crystal & space group & case & functional & remark & volume [Å³/atom] & experiment \\
\hline
Nb4Mo2Co7 & R3m & +2.4% biaxial strain in the (0001) plane & MACE-MPA-0 (machine-learned potential) & - & 13.8 & - \\
Mn$_2$Ga$_2$Se$_5$ & P$\bar{3}$m1, #164 & - & BEEF-vdW & not the ground state & 24.9 & - \\
FeIr$_3$ & Pm$\bar{3}$m, #221 & - & PET-OMat-S (machine-learned potential) & - & 13.9 & - \\
AgFeS$_2$ & P6$_3$/mmc, #194 & - & MACE-MPA-0 (machine-learned potential) & - & 17.1 & AgFeS2 (I-42d): volume = 20.04 Å³/atom (diffraction) \\
LiTiHf$_2$O$_6$ & I4/m, #87 & - & GGA-PBEsol & - & 9.8 & - \\
TaGeW$_2$Si$_2$ & Amm2, #38 & P = 15 GPa & r2SCAN meta-GGA & - & 14.1 & - \\
Hg$_4$P$_2$BrCl & I$\bar{4}$, #82 & - & MACE-MPA-0 (machine-learned potential) & - & 30.8 & - \\
wolframite-type MgWO$_4$ & P2/c, #13 & -0.5% biaxial strain parallel to (001) & HSE06 hybrid DFT & - & 10.9 & unstrained MgWO4 (P2/c): volume = 11.00 Å³/atom (diffraction) \\